When KYS2 (R-3m, no. 166) ((0001) plane strained biaxially by -3%) is calculated with GGA-PBE, the lowest zone-centre optic mode frequency (negative when imaginary) is 103.0 cm^-1, the mean electronic dielectric constant ε∞ is 4.894, the directionally averaged long-wavelength refractive index is 2.212 and the birefringence (ne − no) is -0.272.
When BeMg3Hg3S7 (R3m) (+0.5% biaxial strain in the (0001) plane) is calculated with PET-OMAD-S (machine-learned potential), the V/N is 23 A^3/atom.
When W2Mo2Se5Te3 (P3m1) (+1.2% shear strain between [11-20] and [1-100]) is calculated with GLLB-SC, the computed band gap is 0.5 eV.
We ran GGA-PBE on ordered Cd0.5Zn0.5S (P-4m2, no. 115) ((110) plane strained biaxially by -1%) and found that its length of lattice vector a is 4.006 Å, its cell length c is 5.689 Å, its density is 4.402 g cm⁻³, its ⟨dNN⟩ is 2.417 Å, its shortest Zn–neighbor distance in the first coordination shell is 2.375 Å and its distance from Zn to its farthest first-shell neighbor is 2.375 Å.
We ran GGA-PBEsol on RuNiSi2 (P21, no. 4) (+1.6% uniaxial strain parallel to [001]) and found that its length of lattice vector a is 4.542 Å, its b lattice parameter is 4.575 Å, its cell length c is 4.633 Å, its density is 7.450 g cm⁻³, its ⟨dNN⟩ is 2.374 Å and its shortest Si–neighbor distance in the first coordination shell is 2.361 Å.
We ran LDA on a two-dimensional crystal of ordered In0.5Ga0.5S and found that its ⟨dNN⟩ is 2.410 Å, its thickness t measured between outermost atomic centres is 4.878 Å, its length of lattice vector a is 3.662 Å and its avg. NN distance at the S site (3 neighbors) is 2.410 Å.
We ran HSE06@PBE on ordered WSe0.5Te1.5 (P3m1, no. 156) ((0001) plane strained biaxially by -2.4%) and found that its computed Eg^dir is 1.470 eV.
We ran GW (G0W0 from PBE) on WSSe (P-3m1, no. 164) and found that its computed Eg^dir is 2.141 eV. Measurements on WSSe (alloy, P63/mmc) find an optical gap of 1.77 eV (1 layer, micro-photoluminescence peak).
We ran PET-MAD-S 1.6 (machine-learned potential) on ordered In0.625Ga0.375 (Pmmm, no. 47) (remark: without LO-TO splitting) and found that its ω_max(Γ) is 133 cm^-1.
When GeGaInTe4 (I-4m2, no. 119) is calculated with MACE-MPA-0 (machine-learned potential) (remark: without LO-TO splitting), the ω_max(Γ) is 155 cm^-1.
We ran LDA on BaTaNb2O6 (Amm2, no. 38) and found that its formation enthalpy is -2.6 eV per atom.
We ran revPBE on Fe7Co6Ni (P2/m, no. 10) ((001) plane strained biaxially by -1%) and found that its N(E) within ~0.4 eV of EF is 0.755 states/eV per atom, its spin polarisation in the vicinity of the Fermi level is -62.61 % and its largest atomic spin magnetic moment is 2.795 μB.